Calculated properties

compound	space group	case	method	remark	result	observed
ordered W0.5Mo0.5B2	P-3m1, No. 164	ordered, space group P-3m1, 14% unlike pairs	SCAN	-	density of states N(E) averaged over approximately EF ± 0.4 eV 0.268 states/eV per atom	-
CrSb2	Fdd2	-1.5% biaxial strain in the (010) plane	r2SCAN meta-GGA	-	density of states N(E) averaged over approximately EF ± 0.4 eV 0.249 states/eV per atom; maximum local spin moment 3.057 Bohr magnetons	unstrained CrSb2 (orthorhombic marcasite, Pnnm): ordered moment = 1.9 μB (for Cr, neutron diffraction)
ordered Ta0.25Nb0.75S2	P2/m, No. 10	-	DFT-LDA	-	density of states N(E) averaged over approximately EF ± 0.4 eV 0.485 states/eV per atom	-
NbMo3S8	Imm2	-2.4% uniaxial strain along [100], other dimensions held	GFN1-xTB (tight binding)	-	density of states N(E) averaged over approximately EF ± 0.4 eV 0.302 states/eV per atom; E_strained − E_unstrained 4.326 meV per atom; applied uniaxial stress (σ > 0 for tension) -3.704 GPa	-
Mn2IrPd	C2/m, No. 12	biaxially strained by +2% in the (001) plane	TPSS	-	density of states N(E) averaged over approximately EF ± 0.4 eV 0.873 states/eV per atom; maximum local spin moment 3.325 Bohr magnetons	-
NbZrWN3	I4mm, No. 107	-	optB88-vdW	-	density of states N(E) averaged over approximately EF ± 0.4 eV 0.496 states/eV per atom	-
Hf2Se3Te	P-3m1	-	r2SCAN+D3(BJ)	doubtful	density of states N(E) averaged over approximately EF ± 0.4 eV 0.115 states/eV per atom	-
Au3Ag4In5	Cm, No. 8	-	r2SCAN meta-GGA	-	density of states N(E) averaged over approximately EF ± 0.4 eV 0.277 states/eV per atom	-
V3Al2N	P4132, No. 213	biaxially strained by +3% in the (001) plane, cell otherwise fixed	revPBE	-	density of states N(E) averaged over approximately EF ± 0.4 eV 0.662 states/eV per atom	-
HfSi7C4Ge4	P3m1	-	rev-vdW-DF2	-	density of states N(E) averaged over approximately EF ± 0.4 eV 0.294 states/eV per atom	-
V3Ti3Al2C4	P3m1, No. 156	applied [0001]–[1-100] shear of +2.25%	TPSS	-	density of states N(E) averaged over approximately EF ± 0.4 eV 0.437 states/eV per atom	-
ordered Sn0.5Ge0.5	Pmma, No. 51	-	DFT (PBE)	-	density of states N(E) averaged over approximately EF ± 0.4 eV 0.119 states/eV per atom	-
V4Ni4SnSi3	P-43m, No. 215	-0.8% [111] uniaxial strain	DFT (PBE)	doubtful	density of states N(E) averaged over approximately EF ± 0.4 eV 0.922 states/eV per atom; DOS spin polarization near EF 73.07 %	-
MnP-type IrSi	Pnma	-	DFT (PBEsol)	-	density of states N(E) averaged over approximately EF ± 0.4 eV 0.359 states/eV per atom	-
L10 MnGa	P4/mmm	no spin	TPSS	-	density of states N(E) averaged over approximately EF ± 0.4 eV 1.731 states/eV per atom; energy difference ΔE with respect to the ferromagnetically initialised state 581.4 meV per Mn atom	-
Ti3Pt2CuAl6	Imm2, No. 44	biaxially strained by +3% in the (010) plane	DFT (PBE)	-	density of states N(E) averaged over approximately EF ± 0.4 eV 0.537 states/eV per atom	-